DFT results

| Crystal | Space group | Case | Method | Computed band gap [eV] | measured |
|---|---|---|---|---|---|
| ilmenite-type LiTaO3 | R-3 | - | DFT (LDA) | 4.4 | LiTaO3 (R3c): band gap 4.53 eV (powder, diffuse reflectance) |
| Hf4ZnC2P | P-6m2 | - | r2SCAN+SOC | 0.0 | - |
| MgCd2HgSe4 | I-42m | -2.4% biaxial strain in the (001) plane | hybrid DFT (HSE06) | 1.5 | - |
| K2CdSnS4 | I-42m | +0.5% biaxial strain in the (110) plane | hybrid DFT (HSE06) | 3.2 | unstrained K2CdSnS4 (monoclinic): band gap 2.2 eV |
| tin disulfide | I4/mcm | on the lattice of PbS2 | r2SCAN+SOC | 0.0 | SnS2 (P-3m1): band gap 2.22 eV (single crystal, n-type, grown by chlorine vapor transport) |
| LiAgTeBr6 | R3 | - | DFT (LDA) | 1.6 | - |
| CsPSSe2 | Immm | +1.6% uniaxial strain along [100] | hybrid DFT (HSE06) | 2.5 | - |
| NbMoPd | P4/nmm | +1% biaxial strain in the (001) plane | PBEsol+SOC | 0.0 | - |